Computed values

Al11 Ge1 N18 Y6 (P1, #1) by r²SCANh → calculated electronic band gap 1.5 eV
Cs2PtGe3 (P-62m), (10-10) surface by r²SCAN+rVV10 → E_vac − E_F 2.6 eV
Al7 Ga1 Lu4 O24 Sc4 (I4_1/a, #88) by HSE → average volume per atom 11 A^3/atom
Rb2SnP2 (rubidium tin phosphide) (Ibam, #72), (010) slab by r²SCAN → specific surface energy 0.2 J m⁻²
La2ThTa2N6 (lanthanum thorium tantalum nitride) (I4/mmm, #139) by r²SCAN → formation energy per atom -1.7 eV/atom
Cd14SnTe16 (cadmium tin telluride) (P-42m, #111) by r²SCAN+rVV10 → E_compound − E_competing phases 7 meV per atom
ThCr2Si2-type NdIr2Si2 by r²SCAN → formation energy per atom -1.1 eV/atom
ScPd2Sb (scandium palladium antimonide) (Fm-3m, #225), (311) slab by r²SCAN → specific surface energy 1.1 J m⁻²
Al1 Ba1 La1 O5 Sr1 (Ima2, #46) by an estimate of Ce³⁺'s light (r²SCAN+U ΔSCF and a learned potential's force constants, scaled to measurement) → est. Ce(III) 5d-to-4f transition energy in emission 2.53 eV
intermetallic Sc5Pt26Bi10 (I4, #79) by r²SCAN → average volume per atom 21 A^3/atom
Al1 Mg6 Sb1 Te7 Zn1 (Pm, #6), carriers: holes by HSE → m_h* in the lightest direction (HSE06) 0.23 m0, HSE06 hole effective mass along the heaviest direction 28.7 m0, assured DOS mass m_d* for holes from HSE06 0.83 m0, valence band complexity factor N_v*K* from HSE06 2.0, assured valence-band Fermi surface complexity factor N_v*K* from HSE06 2.0, HSE06 minimum direct VB1–VB2 splitting near the VBM 0.06 eV
Al2 S3 Se1 Zn1 (Pnma, #62), P(S) defect by r²SCAN+rVV10, against HSE06's band edges → acceptor charge transition level referenced to the VBM 0.56 eV, trap depth of the deepest defect level, relative to the nearest band edge 0.56 eV
Ho2Mn2O7 (holmium manganese oxide) (P2_1, #4) by r²SCAN+U → average volume per atom 11 A^3/atom
Cu6 Ge1 S9 Si2 (Imm2, #44) by r²SCAN → magnetization M 0.0 Bohr magnetons per atom
Pt2GaGe (platinum gallium germanide) (Pmc2_1, #26), (110) slab, slab: large by BEEF-vdW, on RPBE's structures → E_ads(O) from BEEF-vdW 0.74 eV, adsorption energy ΔE_ads of CO calculated with the BEEF-vdW functional -0.61 eV, ΔE_O* − ΔE_CO* (BEEF-vdW) 1.35 eV
BN (R3m) by r²SCAN+rVV10 → average volume per atom 6 A^3/atom [experimental value: BN (F-43m): volume 5.91 Å³/atom (diffraction)]
CoAlO3 (cobalt aluminum oxide) (R3c, #161), (11-20) slab, spin-paired calculation by r²SCAN → specific surface energy 2.4 J m⁻²
CaSnO3 (Pnma) by r²SCAN (on a learned potential's structures, which DFT didn't relax again where its forces were small, with any size correction from that potential's own relaxations) → copper interstitial migration energy along the most favorable pathway 0.53 eV
NaLi2Al3Sb2Te2Br2 (P-4m2) by a fit to the RPA's screening (on r²SCAN's bands) → screening wavenumber 1.09 Å⁻¹
NaZn2Ta2F15 (sodium zinc tantalum fluoride) (P2/c, #13) by HSE → calculated E_g^SOC 6.57 eV
Li2 Mg1 Se2 Si1 Te2 (Pc, #7) by HSE → calculated electronic band gap 3.0 eV
CoSc5Nb6O24 (cobalt scandium niobium oxide) (P-1, #2) by r²SCAN → average volume per atom 12 A^3/atom
CoMnO2 (cobalt manganese oxide) (I-42d, #122) by r²SCAN+U → calculated min. direct gap 0.79 eV
Cu2CdZrO4 (copper cadmium zirconium oxide) (P2/c, #13) by HSE → calculated electronic band gap 2.8 eV